Simulation summary

PET-OMAD-S (machine-learned potential) predicts that hexagonal AgSn2 (space group P6/mmm) (pressurized to 2 GPa) has a volume of 22.6 Å³/atom.
DFT (LDA) predicts that cubic CdS4Sc2 (space group Fd-3m) (keeping the Lu2CdS4 lattice) has a harmonic average of the effective mass of holes over crystal directions of 0.406 m_e.
DFT-PBE gives rock-salt LaP (space group Fm-3m) a ρ_calc of 5.098 g/cm^3, a mean nearest-neighbor separation of 3.025 Å, a lattice parameter along the a axis of 6.049 Å and an average La-site bond length (6 nearest neighbors) of 3.025 Å. When it is measured, the density is 5.22 g/cm³ and a = 6.02 Å (cubic).
DFT-PBE gives cubic As3Co (space group Im-3) (keeping the CoP3 lattice) (remark: doubtful: the gap is so narrow that the bands may be crossed or inverted) a calculated direct band gap of 0.393 eV. In the lab, unstrained As3Co (skutterudite, Im-3) shows a band gap of 0.18 eV (polycrystal, hot-pressed, thermal gap from resistivity).
DFT-PBEsol gives tetragonal CoPt (space group P4/mmm) (keeping the PdPt lattice) an electronic density of states near the Fermi level (within about 0.2 eV) of 1.298 states/eV per atom, an average electron speed at the Fermi level of 3.247 10⁵ m/s, a spin polarization near the Fermi level of -69.38 % and a highest spin magnetic moment among all atomic sites of 2.015 μ_B. Measurements on CoPt (P4/mmm) find an ordered moment of 1.7 μB (for Co, on a powder).
WC gives tetragonal BGaP2 (space group P-4m2) (keeping the AlBP2 lattice) a calculated direct band gap of 0.691 eV.
DFT-r2SCAN predicts that B2 InY (space group Pm-3m) (remark: doubtful) has a volume of 26.5 Å³/atom. As measured, it has a volume of 27.65 Å³/atom (diffraction).
DFT-PBEsol gives hexagonal close-packed Os (pressurized to 2.5 GPa) a volume of 13.8 Å³/atom. In experiments on Os (P63/mmc) at ambient pressure, the volume is 13.99 Å³/atom (diffraction).
revPBE gives CoPtNi2Al4 (space group I4/mmm) (-1.5% biaxial strain in the (001) plane) a magnetic moment of 0.13 μ_B/atom.
DFT-PBEsol predicts that antiperovskite AlLa3N has a volume of 25.4 Å³/atom.
PET-OMat-S (machine-learned potential) predicts that monoclinic BaO6Sn3Sr2 (space group C2) has a volume of 18.8 Å³/atom.
DFT-PBE gives Ti3NbC4 (space group P-43m) an electronic density of states near the Fermi level (within about 0.2 eV) of 0.400 states/eV per atom.
optB88-vdW predicts that L12 MnPt3 (opposite spins on successive (110) layers) has an electronic density of states near the Fermi level (within about 0.4 eV) of 0.857 states/eV per atom, a highest spin magnetic moment among all atomic sites of 3.720 μ_B and a total energy relative to the ferromagnetically initialized calculation of 13.86 meV per Mn atom. Experimentally, MnPt3 (Cu3Au type, Pm-3m) has an ordered moment of 3.6 μB (for Mn, 77 K, neutron diffraction and magnetization).
DFT-PBEsol predicts that orthorhombic AlAs3Ga2 (space group Imm2) (+3% strain along the [010] axis, no transverse cell relaxation) has a strain energy per atom of 7.959 meV per atom and a uniaxial stress (tension positive) of 3.667 GPa.
DFT-PBEsol gives β-Ge3N4 (uniaxial strain ∥ [1-100]: +2.25%) a unit-cell parameter c of 3.077 Å, a ρ_calc of 5.201 g/cm^3, a mean nearest-neighbor separation of 1.841 Å, a shortest Ge–neighbor distance in the first coordination shell of 1.839 Å, a d_max from Ge to its first coordination shell of 1.864 Å and a mean transverse strain ε_trans of -0.670 %. Measurements on unstrained Ge3N4 (hexagonal) find a density of 5.25 g/cm³ (powder, 298 K). Measurements on unstrained Ge3N4 (β, P63/m) find a = 8.028, c = 3.077 Å.
DFT-r2SCAN predicts that monoclinic C4Hf2NbTa (space group C2/m) (sheared by +1.12% between the [010] and [100] axes) has a calculated band gap of 0.00 eV.